First-principles data

compound	symmetry	lab value	method	result
triclinic HgZn4Te3S2	P1	-	PET-OMAD-S (machine-learned potential)	shear modulus (Hill average) 23.66 GPa; Young's modulus (Hill average) 62.03 GPa; highest zone-centre vibration of the computed cell 295.2 cm⁻¹; energy of mixing from HgZn4S5 and HgZn4Te5 in the I-4 structure 25.45 meV/atom; Poisson's ratio (Hill average) 0.311; longitudinal speed of sound in a polycrystal 3.792 km/s
triclinic Sn3GeSi2	P-1	-	PET-MAD-S 1.6 (machine-learned potential)	shear modulus (Hill average) 31.56 GPa; Young's modulus (Hill average) 79.69 GPa; highest zone-centre vibration of the computed cell 414.7 cm⁻¹; energy of mixing from Ge2Si and Sn2Si in the Imma structure 10.23 meV/atom; Poisson's ratio (Hill average) 0.262; Vickers hardness (empirical estimate) 4.766 GPa
monoclinic SrCa4CdTe6	C2/m	-	PET-OMAD-S (machine-learned potential)	shear modulus (Hill average) 23.04 GPa; Young's modulus (Hill average) 58.61 GPa; Poisson's ratio (Hill average) 0.272; longitudinal speed of sound in a polycrystal 3.844 km/s; transverse speed of sound in a polycrystal 2.151 km/s; elastic Debye temperature 226.2 K
cubic NbIrPb	F-43m	-	MACE-MPA-0 (machine-learned potential)	shear modulus (Hill average) 56.25 GPa; Young's modulus (Hill average) 151.0 GPa; elastic constant C11 227.1 GPa; elastic constant C12 126.2 GPa; elastic constant C44 60.49 GPa; Poisson's ratio (Hill average) 0.343
tetragonal ZnCdHg2Te4	P-42m	-	PET-OMAD-S+D3(BJ) (machine-learned potential)	shear modulus (Hill average) 13.64 GPa; Young's modulus (Hill average) 37.31 GPa; elastic constant C11 57.73 GPa; elastic constant C12 41.89 GPa; elastic constant C13 42.09 GPa; elastic constant C33 56.46 GPa
trigonal Sn2Ge4SeTe5	P3m1	-	PBEsol	shear modulus (Hill average) 28.50 GPa; Young's modulus (Hill average) 69.98 GPa; elastic constant C11 96.63 GPa; elastic constant C12 19.63 GPa; elastic constant C13 27.44 GPa
monoclinic Si2Ge3C	Cm	-	PET-OMAD-S (machine-learned potential)	shear modulus (Hill average) 60.94 GPa; Young's modulus (Hill average) 152.1 GPa; Poisson's ratio (Hill average) 0.248; Vickers hardness (empirical estimate) 9.201 GPa; longitudinal speed of sound in a polycrystal 6.293 km/s; transverse speed of sound in a polycrystal 3.644 km/s
Ga3As2Sb	P3m1	-	r²SCAN	shear modulus (Hill average) 40.21 GPa; Young's modulus (Hill average) 99.52 GPa; elastic constant C11 121.1 GPa; elastic constant C12 38.11 GPa; elastic constant C13 28.43 GPa; elastic constant C33 136.8 GPa
rhombohedral Ga2AlBN4	R3m	-	PET-OMAD-S (machine-learned potential)	shear modulus (Hill average) 87.69 GPa; Young's modulus (Hill average) 231.0 GPa; elastic constant C11 307.5 GPa; elastic constant C12 196.9 GPa; elastic constant C13 99.00 GPa; elastic constant C33 501.1 GPa
Y2PtCu	Amm2	-	PET-OMat-S (machine-learned potential)	shear modulus (Hill average) 25.89 GPa; Young's modulus (Hill average) 70.37 GPa; Poisson's ratio (Hill average) 0.359; longitudinal speed of sound in a polycrystal 3.783 km/s; transverse speed of sound in a polycrystal 1.775 km/s; elastic Debye temperature 212.2 K
orthorhombic TiGeO4	Cmmm	-	PBEsol	shear modulus (Hill average) 121.7 GPa; Young's modulus (Hill average) 309.7 GPa; Poisson's ratio (Hill average) 0.272; longitudinal speed of sound in a polycrystal 8.697 km/s; transverse speed of sound in a polycrystal 4.864 km/s
monoclinic Mn8C3N	C2/m	-	PET-OMat-S (machine-learned potential)	shear modulus (Hill average) 94.96 GPa; Young's modulus (Hill average) 234.3 GPa; highest zone-centre vibration of the computed cell 704.2 cm⁻¹; energy of mixing from Mn2N and Mn2C in the Pnnm structure -0.299 meV/atom; Poisson's ratio (Hill average) 0.234; longitudinal speed of sound in a polycrystal 6.263 km/s
hexagonal Zr2BTe	P6_3/mmc	-	PET-MAD-S 1.6 (machine-learned potential)	shear modulus (Hill average) 84.76 GPa; Young's modulus (Hill average) 203.7 GPa; elastic constant C11 206.0 GPa; elastic constant C12 50.87 GPa; elastic constant C13 71.78 GPa; elastic constant C33 228.7 GPa
monoclinic Hg6S2Te3Se	Cm	-	Stillinger-Weber (force field)	shear modulus (Hill average) 16.17 GPa; Young's modulus (Hill average) 43.73 GPa; Poisson's ratio (Hill average) 0.353; longitudinal speed of sound in a polycrystal 2.963 km/s; transverse speed of sound in a polycrystal 1.414 km/s; elastic Debye temperature 153.1 K
cubic Mg4InNbO8	F-43m	-	PET-MAD-S 1.6 (machine-learned potential)	shear modulus (Hill average) 64.12 GPa; Young's modulus (Hill average) 166.1 GPa; elastic constant C11 188.3 GPa; elastic constant C12 108.5 GPa; elastic constant C44 88.12 GPa; Poisson's ratio (Hill average) 0.295
monoclinic K2YBiTe4	P2/m	-	PET-OMat-S (machine-learned potential)	shear modulus (Hill average) 15.72 GPa; Young's modulus (Hill average) 39.16 GPa; Poisson's ratio (Hill average) 0.246; longitudinal speed of sound in a polycrystal 3.070 km/s; transverse speed of sound in a polycrystal 1.782 km/s; elastic Debye temperature 176.4 K
Al6PAs5	C222	-	PET-MAD-S 1.6 (machine-learned potential)	shear modulus (Hill average) 41.14 GPa; Young's modulus (Hill average) 103.1 GPa; Poisson's ratio (Hill average) 0.253; Vickers hardness (empirical estimate) 6.212 GPa; longitudinal speed of sound in a polycrystal 5.975 km/s; transverse speed of sound in a polycrystal 3.435 km/s
Ti2MoAlC2	P63mc	-	PET-OMat-S (machine-learned potential)	shear modulus (Hill average) 125.9 GPa; Young's modulus (Hill average) 305.8 GPa; elastic constant C11 335.2 GPa; elastic constant C12 85.90 GPa; elastic constant C13 106.8 GPa; elastic constant C33 340.2 GPa
tetragonal Li2LaAlO4	I-42m	-	MACE-MPA-0 (machine-learned potential)	shear modulus (Hill average) 51.03 GPa; Young's modulus (Hill average) 132.9 GPa; elastic constant C11 228.1 GPa; elastic constant C12 69.93 GPa; elastic constant C13 80.86 GPa; elastic constant C33 124.8 GPa
orthorhombic Cu3NbSe2Te2	Cmm2	-	PBEsol	shear modulus (Hill average) 24.71 GPa; Young's modulus (Hill average) 61.16 GPa; Poisson's ratio (Hill average) 0.237; longitudinal speed of sound in a polycrystal 3.418 km/s; transverse speed of sound in a polycrystal 2.006 km/s
tetragonal Ba2Mg	I4/mmm	-	PET-MAD-S 1.6 (machine-learned potential)	shear modulus (Hill average) 8.38 GPa; Young's modulus (Hill average) 20.32 GPa; elastic constant C11 22.05 GPa; elastic constant C12 6.68 GPa; elastic constant C13 8.33 GPa; elastic constant C33 16.08 GPa
CdHgZn2Te4	Amm2	-	Stillinger-Weber (force field)	shear modulus (Hill average) 18.25 GPa; Young's modulus (Hill average) 48.53 GPa; Poisson's ratio (Hill average) 0.329; longitudinal speed of sound in a polycrystal 3.349 km/s; transverse speed of sound in a polycrystal 1.690 km/s; elastic Debye temperature 179.6 K
monoclinic RbPS2	Cc	-	PBEsol	shear modulus (Hill average) 5.97 GPa; Young's modulus (Hill average) 15.47 GPa; highest zone-centre vibration of the computed cell 564.1 cm⁻¹; Poisson's ratio (Hill average) 0.296; longitudinal speed of sound in a polycrystal 2.870 km/s; transverse speed of sound in a polycrystal 1.545 km/s
InP	P42/mnm	InP (F-43m): shear modulus 34.3 GPa (isotropic average of measured elastic constants), Young's modulus 89 GPa	PET-OMAD-S (machine-learned potential)	shear modulus (Hill average) 20.98 GPa; Young's modulus (Hill average) 56.33 GPa; elastic constant C11 74.91 GPa; elastic constant C12 51.42 GPa; elastic constant C13 43.89 GPa; elastic constant C33 113.1 GPa